r2SCAN+D3(BJ) run on 1T-HfSe2, -2% strain applied along the [0001] axis (remark: doubtful: two programs disagree under rev-vdW-DF2) finished: calculated band gap = 0.7 eV [observed: unstrained HfSe2 (P-3m1): band gap 1.1 eV]
vdW-DF-cx run on YTiRu2 (P4/mmm, no. 123) finished: volume = 16 Å³ per atom